{"formula": "As4Ca2GeTi", "sg": "#82", "xc": "PBEsol", "volumetric mass density [g cm⁻³]": 4.258, "⟨dNN⟩ [angstrom]": 2.571, "unit-cell edge length a [angstrom]": 7.076, "c-axis lattice parameter [angstrom]": 7.794, "mean bond length between the As site and its 2 nearest neighbours [angstrom]": 2.436}
{"formula": "Ti-W-Ir-Cu compound Ti3WIrCu5", "sg": "#38", "case": "external pressure of 8 GPa", "xc": "PBEsol", "N(E) within ~0.2 eV of EF [states/eV per atom]": 0.655}
{"formula": "GeMoSi3V", "sg": "#38", "case": "external pressure of 4.5 GPa", "xc": "PET-OMAD-S (machine-learned potential)", "volume per atom [Å³/atom]": 13.0}
{"formula": "ordered Ta5Ge1.5Si1.5", "sg": "#42", "xc": "LDA", "remark": "doubtful: it includes the strain energy of another functional's geometry", "E_form [eV/atom]": -0.49}
{"formula": "LaNdO3", "sg": "P3m1", "xc": "SevenNet-l3i5 (machine-learned potential)", "stiffness matrix element C44 [GPa]": 55.74, "Poisson's ratio νH in the Hill approximation": 0.368, "isotropic aggregate VP [km/s]": 4.892, "transverse wave speed cT in a polycrystalline solid [km/s]": 2.239, "elastic-constant Debye temperature TD [K]": 297.2}
{"formula": "ordered Ga0.6Al0.4N", "sg": "#119", "xc": "PBE", "remark": "without LO-TO splitting", "ω_max(Γ) [cm⁻¹]": 759}
{"formula": "GeSc2SeTe3", "sg": "#44", "case": "external pressure of 1.5 GPa", "xc": "LDA", "remark": "doubtful: the gap is so narrow that the bands may be crossed or inverted", "calculated VBM–CBM gap [eV]": 0.12}
{"formula": "GeLi8O6", "sg": "#148", "xc": "SevenNet-l3i5+D3(BJ) (machine-learned potential)", "volume per atom [Å³/atom]": 8.0, "experiment": "GeLi8O6 (P63cm): volume 9.37 Å³/atom (diffraction)"}
{"formula": "InGaAlSb3", "sg": "P3m1", "xc": "r2SCAN", "elastic-constant Debye temperature TD [K]": 246.8}
{"formula": "indium scandium oxide (In3ScO6)", "sg": "#146", "xc": "PBE", "remark": "doubtful", "hole effective mass mh* harmonically averaged over directions [m_e]": 2.117}
{"formula": "TiV3Co4Si4", "sg": "Pm", "xc": "PBEsol", "unit-cell edge length a [angstrom]": 5.929, "unit-cell edge length b [angstrom]": 3.557, "c-axis lattice parameter [angstrom]": 6.773, "volumetric mass density [g cm⁻³]": 6.379, "⟨dNN⟩ [angstrom]": 2.322, "conventional unit-cell parameter β [deg]": 90.37}
{"formula": "double perovskite NiO6Sr2W", "sg": "#87", "xc": "rSCAN", "total magnetic moment per atom [μ_B/atom]": 0.20}
{"formula": "BaSrHfSnO6", "sg": "F-43m", "case": "+1.5% uniaxial strain along [110]", "xc": "GW (G0W0@PBE)", "calculated minimum direct energy gap [eV]": 5.632}
{"formula": "ordered Sn0.5Ge0.5S", "sg": "#26", "xc": "PBE+rVV10L", "calculated minimum direct energy gap [eV]": 1.303}
{"formula": "lithium strontium niobium oxide (Li2SrNb2O7)", "sg": "#139", "xc": "PBE", "volume per atom [Å³/atom]": 12.1, "experiment": "volume 11.76 Å³/atom (diffraction)"}
{"formula": "iron cobalt nitride (Fe2Co2N)", "sg": "#123", "case": "external pressure of 10 GPa", "xc": "PBE", "N(E) within ~0.2 eV of EF [states/eV per atom]": 0.876, "maximum local spin moment [μ_B]": 2.123}
{"formula": "rubidium tin oxide (Rb2Sn2O5)", "sg": "#123", "xc": "PBE", "volumetric mass density [g cm⁻³]": 5.311, "⟨dNN⟩ [angstrom]": 2.247, "unit-cell edge length a [angstrom]": 4.046, "c-axis lattice parameter [angstrom]": 9.327, "mean bond length between the Sn site and its 5 nearest neighbours [angstrom]": 2.064}
{"formula": "potassium copper manganese sulfide (KCuMnS2)", "sg": "#119", "xc": "PET-OMat-S (machine-learned potential)", "incompressibility [GPa]": 31}
{"formula": "cerium iridium silicide (CeIrSi3)", "sg": "#107", "xc": "PBEsol", "total magnetic moment per atom [μ_B/atom]": 0.06}
{"formula": "O9TeW2", "sg": "#65", "xc": "PBE", "volume per atom [Å³/atom]": 15.2}
{"formula": "fluorite-type SrCl2", "sg": "Fm-3m", "xc": "GW (G0W0@PBE)", "calculated minimum direct energy gap [eV]": 8.082, "experiment": "band gap 7.5 eV"}
{"formula": "potassium platinum chloride (K2PtCl4)", "sg": "#123", "xc": "PET-OMAD-S (machine-learned potential)", "lowest optical-branch frequency at the BZ center (negative for an imaginary mode) [cm⁻¹]": 82.33}
{"formula": "aluminum antimonide (AlSb)", "sg": "#216", "case": "-1.2% (111) biaxial strain", "xc": "r2SCAN+D3(BJ)", "calculated VBM–CBM gap [eV]": 1.41, "experiment": "unstrained AlSb (zincblende, F-43m): band gap 1.6 eV (0 K)"}
{"formula": "Pd-Ni compound PdNi2", "sg": "#139", "case": "spin-restricted", "xc": "PBE", "total energy relative to the FM-initialised calculation [meV per Ni atom]": 68.79}